DFT results

With vdW-DF2, we obtain for a neutral C interstitial defect in Al5 Co2 Ti1 [I4/mmm] (32 atoms per supercell) a D(E) averaged from about 0.4 eV below to about 0.4 eV above E_F of 0.437 states/eV per atom.

Calculations on a (110)-oriented Cu1 Nb1 Ru1 surface [I4mm] (11.4 Å thin film) with BEEF-vdW yield a vacuum work function of 4.75 eV.

Calculations on a neutral Cd self-interstitial in Cd1 Mg2 O8 Zn5 [R3m] (48 atoms per supercell) with hybrid DFT (HSE06) yield a largest host-atom relaxation distance of 2.105 angstrom.

Calculations on a sheet of PtTe2 [P63mc] (1 layer) with SG4 yield a calculated VBM–CBM gap of 0.64 eV. When PtTe2 (1T monolayer, P-3m1) is measured, the band gap is 0.51 eV (monolayer, film, scanning tunneling spectroscopy).

With DFT (r2SCAN), we obtain for Ag2 Ga1 In1 Te4 [I-42m] a calculated ε(lowest unoccupied) − ε(highest occupied) of 0.182 eV.

Calculations on a nanosheet of S2 Sb6 Se2 Te5 [C2/m] (2L) with GAM yield a calculated VBM–CBM gap of 0.59 eV.

With HSE06+D3(BJ), we obtain for a neutral S monovacancy (site 1 of 2) in S1 Te1 [P2_12_12_1] (in the sulfur-rich limit, using a cell of 32 atoms) (remark: doubtful: it includes the strain energy of another functional's geometry) a formation energy of 0.74 eV.

With DFT (r2SCAN), we obtain for Hf substituting for Sr in Sr2CaInN [P4/mmm] (1 in 12) a D(E) averaged from about 0.4 eV below to about 0.4 eV above E_F of 0.657 states/eV per atom.

Calculations on an Al-for-Ge substitution (site 2 of 2) in Ge3 O8 Sn1 [C2] (1/6 substitution) with DFT-PBEsol yield a total spin magnetic moment of the cell of 1 Bohr magnetons and a maximum spin magnetic moment on a single atom of 0.184 Bohr magnetons.

Calculations on a (001)-oriented Ag1 Ba1 Te3 V1 surface [P2_1/m] (9.5 Å thin film) with DFT (r2SCAN) yield a vacuum work function of 5.05 eV.

Calculations on a nanosheet of Hf1 Se1 Te1 [P-3m1] (5L) with vdW-DF2 yield a D(E) averaged from about 0.2 eV below to about 0.2 eV above E_F of 0.135 states/eV per atom.

Calculations on a neutral V interstitial in KVS2O8 [R-3] (36-atom cell) with DFT-PBEsol yield a total spin magnetic moment of the cell of 11 Bohr magnetons and a maximum spin magnetic moment on a single atom of 2.235 Bohr magnetons.

Calculations on Co4 Pt3 Rh1 [C2/m] with DFT-PBEsol yield a speed of sound (longitudinal, polycrystalline) of 5.205 km/s, a v_t (polycrystal) of 2.745 km/s and a Debye characteristic temperature from elastic data of 390.3 K.

With vdW-DF-C09, we obtain for the (010) surface of Ta2W4Mo [Cm] (4.5 Å film) a vacuum work function of 4.41 eV.

Calculations on a nanosheet of S4 Se2 Sn3 [P-1] (2L) with r2SCAN+D3(BJ) yield an electron affinity of 5.18 eV.

With hybrid DFT (HSE06), we obtain for B1 Rh6 Ti2 [Fm-3m] a D(E) averaged from about 0.2 eV below to about 0.2 eV above E_F of 0.442 states/eV per atom.

Calculations on a (010)-oriented Ag1 Ga1 Se3 Zn1 surface [Cm] (10.0 Å thin film) with DFT (r2SCAN) yield an ionisation energy of 5.78 eV.

With HSE12s, we obtain for the (11-20) surface of ScHfN2 [R-3m] (7.9 Å film) (remark: doubtful: it includes the strain energy of another functional's geometry) a surface formation energy of 3.17 J/m^2.

Calculations on a (10-10)-oriented Mg1 Pt1 Sn1 surface [P-62m] (10.7 Å thin film) with DFT (r2SCAN) yield a calculated VBM–CBM gap of 0.00 eV.

With r2SCAN+rVV10, we obtain for a (001)-oriented Ag4 Cu1 surface [C2/c] (6.9 Å thin film) a vacuum work function of 4.58 eV.

With HSE06+D3(BJ), we obtain for a nanosheet of VSe2 (vanadium diselenide) [P6_3/mmc] (2L) a magnetic moment per atom of 0.35 Bohr magnetons per atom.

Calculations on the (001) surface of TiMoSi [Pnma] (8.0 Å film) with PBEsol+DMFT yield a largest long-lived d-shell local moment in the paramagnetic state of 0.117 Bohr magnetons, a largest unscreened (instantaneous) d-shell local moment of 1.774 Bohr magnetons and a quasiparticle mass renormalization of 1.137.

With r2SCAN+SOC, we obtain for Hf2 Ni12 P7 [P-6] a D(E) averaged from about 0.4 eV below to about 0.4 eV above E_F of 0.445 states/eV per atom.

Calculations on a neutral S self-interstitial in Ba3 O1 S2 [P-3m1] (pure-element reservoirs, 24-atom supercell) with DFT-PBEsol yield a formation energy of 0.21 eV.

Calculations on a neutral Ti-on-La antisite in La1 Rh2 Ti2 [I4/mmm] (25 atoms per supercell) with DFT-PBEsol (remark: doubtful: a missing or small moment may come from starting with too little spin, or none) yield a D(E) averaged from about 0.4 eV below to about 0.4 eV above E_F of 0.984 states/eV per atom.

Calculations on a Zn-for-Si substitution in As1 S2 Sc4 Si1 [P2/m] (1/4 substitution) with r2SCAN+SOC yield a substitution energy of 1.50 eV.

With hybrid DFT (HSE06), we obtain for Bi1 Ge1 Sc1 Te4 [R3m] a calculated minimum vertical band gap of 1.105 eV and a hole effective mass m_h* harmonically averaged over directions of 0.206 m₀.

Calculations on a (101)-oriented Au1 Ga1 Se2 surface [I-42m] (10.3 Å thin film) with hybrid DFT (HSE06) yield a calculated VBM–CBM gap of 2.57 eV.

With BEEF-vdW, we obtain for Rh6 Sc5 Zr1 [C2/m] a D(E) averaged from about 0.4 eV below to about 0.4 eV above E_F of 0.561 states/eV per atom.

Calculations on Co1 Fe2 Mn1 Ni6 [P2_1/m] with DFT (r2SCAN) yield a calculated VBM–CBM gap of 0.00 eV.

With DD-PBE0, we obtain for Ag2 Bi1 K4 Sb1 [Amm2] a calculated widest band gap in the vicinity of the Fermi level of 1.735 eV and a calculated ε(lowest unoccupied) − ε(highest occupied) of 1.735 eV.

With hybrid DFT (HSE06), we obtain for B1 Ca1 Cu1 N1 [P4/nmm] a D(E) averaged from about 0.4 eV below to about 0.4 eV above E_F of 0.216 states/eV per atom.